DFT results

1. double perovskite BiCuCs₂Cl₆ (Fm3̄m, no. 225), 2 GPa: PBE+D3 volume 28.2 Å³/atom
2. HfSn3O8 (P-4m2), at 16 GPa: GGA-PBE volume 10.8 Å³/atom
3. HgTe (P6422): GGA-PBE volume 32.9 Å³/atom; vs measured: HgTe (F-43m): volume 34.01 Å³/atom (diffraction)
4. Al₂CoLa (Cmmm, no. 65), (001) in-plane biaxial strain of +3%: GGA-PBEsol volume 20.0 Å³/atom
5. Al3InN4 (I4/mmm): MACE-MPA-0 (machine-learned potential) volume 9.7 Å³/atom
6. TaW6 (Fmmm), +1% biaxial strain in the (010) plane: GFN1-xTB (tight binding) volume 17.2 Å³/atom
7. LaTiO3 (P-3m1): GGA-PBE volume 13.4 Å³/atom; vs measured: LaTiO3 (Pm-3m): volume 12.05 Å³/atom (diffraction)
8. ordered Ga₀.₅Al₁.₅O₃ (Cm, no. 8): SevenNet-0 (machine-learned potential) volume 9.9 Å³/atom
9. ZrHfGe₂O₈ (I4̄, no. 82): MACE-MPA-0 (machine-learned potential) volume 10.7 Å³/atom
10. Co₅Ni₄Mn (P3m1, no. 156), uniaxial strain ∥ [11̄00]: +3%: PET-OMat-S (machine-learned potential) volume 10.9 Å³/atom
11. theta-alumina, uniaxial strain ∥ [001]: +1.2%: rigid-ion Morse (force field) volume 8.9 Å³/atom; vs measured: unstrained Al2O3 (C2/m): volume 9.37 Å³/atom (diffraction)
12. NbScSr₂O₆ (P4/mmm, no. 123): rSCAN volume 13.5 Å³/atom